According to PET-OMat-S+D3(BJ) (machine-learned potential), CsNaMnH<sub>6</sub> (F-43m) has a formation energy per atom of 0.0 eV atom⁻¹.

According to PBE, LaMn<sub>2</sub>Os<sub>2</sub>B<sub>4</sub> (P4<sub>2</sub>) has a max. atomic spin moment m<sub>s</sub> of 1.290 μ_B.

According to LDA, Li<sub>2</sub>PbNb<sub>2</sub>O<sub>7</sub> (I4/mmm) has a m<sub>h</sub>* (harmonic average over directions) of 1.027 mₑ.

According to r²SCAN, TiReSi (P-62m) (+3% uniaxial strain along [0001], other dimensions held) has a lowest zone-centre optic mode frequency (negative when imaginary) of 142.6 cm⁻¹.

At the PBE level, layered hexagonal AlN (P6<sub>3</sub>/mmc) (+1.5% biaxial strain in the (10-10) plane, other dimensions held) shows an average distance from each atom to its closest neighbor of 1.925 Å, a shortest center-to-vertex distance in the N coordination polyhedron of 1.925 Å and a maximum distance from N to its first-shell neighbors of 2.125 Å.

At the PBE level, SrAl<sub>2</sub>HfO<sub>6</sub> (P4/mmm) shows a m<sub>h</sub>* (harmonic average over directions) of 0.844 mₑ, an isotropic shear modulus μ (Hill approximation) of 131.3 GPa, an aggregate Young's modulus Y (VRH) of 321.4 GPa, an elastic stiffness c11 of 345.8 GPa and an elastic stiffness c12 of 139.8 GPa.

At the PBEsol level, GaB2N2P (P3m1) (at 5 GPa) shows a m<sub>h</sub>* (harmonic average over directions) of 0.372 mₑ.

At the LDA level, In<sub>2</sub>GaAlN<sub>4</sub> (Pm) shows a calculated min. direct gap of 0.683 eV.

According to PBEsol+SOC, RbCl (Pm-3m) (+0.5% biaxial strain in the (110) plane) has an electron effective mass m* of 0.36 mₑ. In the lab, unstrained RbCl (Fm-3m) shows an electron mass of 1.038 m_e (polaron mass, low temperature, cyclotron resonance).

At the RPBE level, MnSnO<sub>4</sub> (Cmmm) shows a magnetic moment of 0.5 μB per atom.

According to HSE06@PBE, SnSO4 (Pnma) has a calculated band gap of 5.1 eV.

At the PBE level, an atomically thin sheet of Ti<sub>3</sub>Se<sub>5</sub>S shows a work function of 5.4 eV.

According to PET-OMat-S (machine-learned potential), Na2HgO2 (I4/mmm) (+3.6% shear strain between [100] and [001]) has an elastic strain energy of 0.944 meV atom⁻¹ and a shear stress component of 0.560 GPa.

At the PBE level, Sc<sub>2</sub>Mo<sub>4</sub>Al<sub>3</sub>C<sub>3</sub> (Cmcm) (+1.6% biaxial strain in the (001) plane) shows an electronic density of states near the Fermi level (within about 0.4 eV) of 0.600 states/eV per atom, an elastic strain energy of 5.752 meV atom⁻¹ and a ⟨σ<sub>∥</sub>⟩ (tension positive) of 4.204 GPa.

According to LDA, LiBeAs (P4/nmm) (+2% uniaxial strain along [100]) has an atomic volume of 14 A^3/atom. As measured, unstrained LiBeAs (P4/nmm) has a volume of 14.57 Å³/atom (diffraction).

According to r²SCAN, LiMnVF<sub>6</sub> (P321) has a max. atomic spin moment m<sub>s</sub> of 4.630 μ_B.

According to GFN1-xTB (tight binding), 4H-Ge (P63/mmc) (+1% biaxial strain in the (0001) plane) has a calculated band gap of 0.0 eV.

According to PBEsol, Rb2CsScF6 (I4/m, #87) (+1.2% biaxial strain in the (110) plane) has a calculated min. direct gap of 6.210 eV.

At the PBEsol level, L10 NiFe (P4/mmm) shows a magnetic moment of 1.6 μB per atom. In the lab, NiFe (alloy, Fm-3m) shows a saturation moment per atom of 1.64 μB (magnetic induction).

At the MACE-MPA-0+D3(BJ) (machine-learned potential) level, YLuO3 (R32) shows an atomic volume of 14 A^3/atom.

At the PBE level, RuO<sub>2</sub> (P4<sub>2</sub>/mnm) shows an out-of-plane (c-axis) ρλ product of 11.37 10⁻¹⁶ Ω m².

According to r²SCAN, T2-V<sub>5</sub>B<sub>2</sub>Si (+2.4% uniaxial strain along [100], other dimensions held) (remark: doubtful) has an elastic strain energy of 9.555 meV atom⁻¹.

At the PBEsol level, a sheet of GeBi2Te4 (+2% uniaxial strain along a shortest lattice vector, other dimensions held) shows a calculated min. direct gap of 0.443 eV.

According to vdW-DF-C09, PdCoNi<sub>6</sub> (R-3m) (at 5 GPa) has an electronic density of states near the Fermi level (within about 0.2 eV) of 1.595 states/eV per atom, a spin polarization P close to the Fermi level of -65.14 % and a max. atomic spin moment m<sub>s</sub> of 1.827 μ_B.